Computed values

formula & symmetry & method & atomic volume [Å³/atom] & expt. \\
\hline
elpasolite Cl6Cs2FeNa & - & r2SCAN+rVV10 & 27.0 & volume 27.64 Å³/atom (300 K, diffraction) \\
Au3Mn2 & I4/mmm, #139 & r2SCAN meta-GGA & 16.7 & - \\
MgS3 & P-421m, #113 & r2SCAN meta-GGA & 30.4 & - \\
Ba2Cl5Cs & I4/mcm, #140 & r2SCAN+rVV10 & 32.2 & - \\
Ag2Cr3Cs2O11 & P1, #1 & r2SCAN+U & 20.8 & - \\
As3RbZn4 & P4/mmm, #123 & r2SCAN meta-GGA & 22.4 & volume 22.52 Å³/atom (200 K, diffraction) \\
AgAl2GaO5 & P3m1, #156 & HSE06 hybrid DFT & 10.3 & - \\
AlC18Lu10Mn12 & I-43m, #217 & r2SCAN meta-GGA & 12.0 & - \\